Compound  Symmetry  System  Functional  Remark  Result  measured
monoclinic strontium tin oxide  P2_1/m  oxygen-site phosphorus (site 2 of 3), site fraction 1/18  r²SCAN+D3(BJ)-ATM  -  total magnetization of the cell 1 μ_B; largest atomic spin magnetic moment 0.493 μ_B  -
Pt2B  -  (10-11)-cut slab, ca. 10 Å thick, outermost platinum exchanged for gold  WC  -  work function φ 5.1 eV  -
orthorhombic Si2CGe  Pmc2_1  neutral silicon vacancy (site 3 of 4), 32-atom simulation cell  LDA  -  density of states N(E) averaged over approximately E_F ± 0.4 eV 0.131 states/eV per atom  -
hexagonal V2ZnN  P6_3/mmc  neutral nitrogen-on-zinc antisite defect, 32-atom supercell, referenced to the pure elements  HSE06  doubtful: it includes the strain energy of another functional's geometry  energy of formation 1.6 eV  -
rhombohedral PtCoO2  R-3m  oxygen-site chlorine, site fraction 1/14  N12  doubtful: it includes the strain energy of another functional's geometry  energy of substitution 3.6 eV  -
Ag2PbSnCl6  R3  -  PBEsol  -  formation enthalpy -0.8 eV/atom  -
SrCaMnO4  I4mm  neutral Sr vacancy, 28-atom cell, from the pure elements  r²SCAN+rVV10  -  energy of formation 9.6 eV  -
triclinic Sr4Ca6PdIr3  P1  -  r²SCAN+D3(BJ)+SOC  -  density of states N(E) averaged over approximately E_F ± 0.4 eV 0.473 states/eV per atom  -
orthorhombic Ta4Ru3RhGa2Al2  Imm2  -  r2SCAN  -  calculated band gap 0.0 eV  -
HfTi2C2N  I4mm  -  HSE06  doubtful: it includes the strain energy of another functional's geometry  formation enthalpy -1.3 eV/atom  -
tetragonal MnPd14Cu  P4/mmm  palladium-site zinc (site 4 of 5), site fraction 1/28  r2SCAN  doubtful  total magnetization of the cell 14.32 μ_B  -
K2PdNiH6  P-3m1  Cu substituting for Ni, 1 in 6  r²SCAN+rVV10  doubtful: it includes the strain energy of another functional's geometry  energy of substitution 0.9 eV  -
trigonal Y3Ni2AuIn3  P31m  neutral nickel vacancy, 27-atom simulation cell  PBEsol  -  density of states N(E) averaged over approximately E_F ± 0.4 eV 0.616 states/eV per atom  -
cubic MgZnPt6  Fm-3m  -  HSE06  -  bulk modulus K 220 GPa  -
Ti2NbCo  -  (110) film, about 8 Å thick (on the ordered crystal's own axes)  LDA  -  work function φ 3.8 eV  -
rhombohedral iridium(VI) oxide  R-3c  neutral oxygen interstitial, supercell size: 32 atoms, chemical potential limit: O-rich  PBEsol  -  energy of formation 2.3 eV  -
hexagonal Cu3Sn2Bi  P6_3/mmc  -  PBEsol  without LO-TO splitting  highest Γ-point phonon frequency 229 cm^-1  -
orthorhombic AgS2  Fmmm  nanosheet, number of layers: 2  r²SCAN+D3(BJ)  -  cleavage energy E_cl 0.4 J/m2  -
monoclinic W2Mo3S5Se5  Cm  nanosheet, 1L nanosheet  rVV10  doubtful  E_vac − E_VBM 5.7 eV  -
Cu2Ti3O8  C2/m  Nb substituting for Ti (site 1 of 2), 1 in 6  r²SCAN+D3(BJ)-ATM  not the ground state  energy of substitution 1.0 eV  -
tetragonal TmNi2P2  I4/mmm  -  PBEsol  -  lattice parameter along the a axis 3.805 Å; cell length c 9.292 Å; ρ_calc 8.597 g/cm^3; mean nearest-neighbour (NN) spacing 2.379 Å; minimum nearest-neighbour distance 2.244 Å  a = 3.823, c = 9.31 Å
Y4Co3Ga  Pmm2  -  HSEsol  -  calculated band gap 0.0 eV  -
tetragonal MgPtIn (100) surface  I4mm  15.6 Å thick  HSE06  doubtful: it includes the strain energy of another functional's geometry  surface energy 1.2 J/m2  -
Ti4CoGe3  I4/mcm  (101) surface, 4.4 Å film  r2SCAN  -  work function φ 4.2 eV  -